Simulation summary

Within RPBE, the (10-10) surface plane of wurtzite InAs (slab thickness = 3.8 Å) is found to have a calculated smallest direct gap of 1.436 eV. Experimentally, InAs (wurtzite, P63mc) has a band gap of 0.44 eV (nanostructure, 300 K, polarized photocurrent spectroscopy).

Within LDA (VWN), rock-salt HfC (Fm-3m) is found to have a calculated band gap of 0.00 eV.

Within PBE, the (11-20) surface plane of WC-type TaN (slab thickness = 8.8 Å) is found to have a density of states within about 0.2 eV of the Fermi level of 0.505 states/eV per atom.

TiV2NbO8 (Pmmm) was studied in PBEsol, where its net moment equals 0.23 μB/atom.

Within r2SCAN, HfSiC2 (P3m1, #156) is found to have a calculated widest gap near the Fermi level of 1.419 eV and a calculated gap between filled and empty levels of 1.419 eV.

The (0001) surface plane of Bi-I (slab thickness = 3.9 Å) was studied in PBE, where its calculated smallest direct gap equals 0.511 eV. In the lab, bulk Bi (R-3m) shows a smallest direct gap of 0.01 eV (semimetal, gap at L point, approximate).

Ga incorporated on the Pb sublattice (site 3 of 5) in MgPb7S8 (P2/m, #10) (doped with 14.3% gallium) was studied in PBEsol, where its lattice constant a equals 7.065 Å, its lattice constant b equals 4.050 Å, its lattice constant c equals 13.38 Å, its mean distance from the doped site to its 6 nearest neighbours equals 2.687 Å and its change in volume per atom equals -4.567 %.

Within LAK, an ultrathin sheet of InTe (R3m, #160) (2 monolayers) (remark: doubtful) is found to have an ionization energy of 5.16 eV.

A neutral P interstitial in AlPS2Se2 (P-4) (24-atom cell) was studied in PBE+D3 (remark: doubtful), where its net spin moment of the cell equals 0.000 μB and its largest spin moment on one atom equals 0.000 μB.

CSi7 (P1, #1) (-0.75% biaxial strain in the (001) plane, indexed on the ordered cell) was studied in GFN1-xTB (tight binding), where its density of states within about 0.4 eV of the Fermi level equals 0.100 states/eV per atom.

Within MACE-MPA-0 (machine-learned potential), the (10-10) surface plane of Cd3SSe2 (P-3m1, #164) (slab thickness = 13.6 Å) is found to have a surface energy of 0.34 J/m2.

The neutral As vacancy (site 5 of 5) in Ba7Ga4As9 (Pmmn, #59) (40-atom supercell) was studied in PBEsol, where its density of states within about 0.4 eV of the Fermi level equals 0.121 states/eV per atom.

Within PBEsol, the (110) surface of FeCoPt2 (Pmmm) (4.4 Å film) is found to have a density of states within about 0.2 eV of the Fermi level of 1.087 states/eV per atom, a spin polarisation near the Fermi level of -52.55 % and a largest spin moment on one atom of 3.131 μB.

The neutral In vacancy in Au3Ag3In2 (P2, #3) (32-atom supercell) was studied in PBEsol (remark: doubtful), where its density of states within about 0.4 eV of the Fermi level equals 0.268 states/eV per atom.

The neutral Si vacancy (next to 1 Si) in Ba5Si3 (P4/ncc, #130) (32-atom supercell) was studied in r2SCAN, where its mean outward shift of the defect site's first shell of neighbours equals -0.020 Å and its largest shift of a host atom equals 0.297 Å.

An ultrathin sheet of WMoS4 (C2/m, #12) (1-layer) was studied in r²SCAN+rVV10, where its ionization energy equals 6.02 eV.

The neutral Se vacancy (next to 3 Nb) in WNbS2Se2 (P3m1, #156) (24-atom supercell) was studied in GFN1-xTB (tight binding), where its density of states within about 0.4 eV of the Fermi level equals 0.485 states/eV per atom.

NaLi5Cl4Br2 (C2/m) was studied in WC, where its calculated band gap equals 5.12 eV.

Within r2SCAN, AlSiGeTaO8 (I-4m2, #119) (remark: doubtful: it includes the strain energy of another functional's geometry) is found to have an energy of formation of -2.63 eV/atom.

CuGaO2 (Pna2_1, #33) was studied in r2SCAN, where its calculated widest gap near the Fermi level equals 0.313 eV and its calculated gap between filled and empty levels equals 0.313 eV. Measurements on it find an optical gap of 1.47 eV (at an unstated temperature, by diffuse reflectance, on a powder).

Within PET-MAD-S 1.6 (machine-learned potential), In3Sn (Fm-3m, #225) is found to have a volume of 26.5 Å³/atom.

An ultrathin sheet of β-H2CdO2 (4 monolayers) was studied in PBEsol+D3(BJ), where its hole mass (harmonic mean over directions) equals 0.992 m_e.

The (100) surface plane of CaBe2Ge2 (P4/nmm, #129) (slab thickness = 10.1 Å) was studied in r²SCAN+D3(BJ), where its calculated band gap equals 0.00 eV.

Within r²SCAN+D3(BJ), an ultrathin sheet of Sb2SeTe2 (R3m, #160) (1-layer) (remark: doubtful) is found to have an ionization energy of 5.57 eV.

Within PBEsol, WMoC (Pna21) is found to have a calculated band gap of 0.00 eV.

Within HSE06@PBE, the (11-20) surface of beta-NaS (P63/mmc) (11.3 Å film) is found to have a calculated band gap of 2.24 eV.

The (10-10) surface plane of hcp Zn (slab thickness = 11.4 Å) was studied in PET-OMat-S (machine-learned potential), where its surface energy equals 0.54 J/m2. Measurements on Zn (P63/mmc) find a mean surface energy of 0.83 J/m² (solid at melting point).

I incorporated on the Te sublattice (3-fold site) in a sheet of GeBi2Te4 (substituted fraction x = 1/16) was studied in PBE (remark: doubtful), where its work function equals 4.03 eV.

The (100) surface of TaSiAs (P4/nmm) (8.7 Å film) was studied in r2SCAN, where its density of states within about 0.2 eV of the Fermi level equals 0.438 states/eV per atom.

A (11-20) film of Sr2NF (about 8 Å thick ({110} on the underlying cubic axes)) was studied in HSE06, where its ionization energy equals 2.78 eV.

Within PBE, the (0001) surface plane of geikielite (MgTiO3) (slab thickness = 13.9 Å) is found to have an ionization energy of 5.87 eV.

The (11-20) surface of LiYNCl (R3m) (3.5 Å film) was studied in PBEsol, where its electron affinity equals 1.63 eV.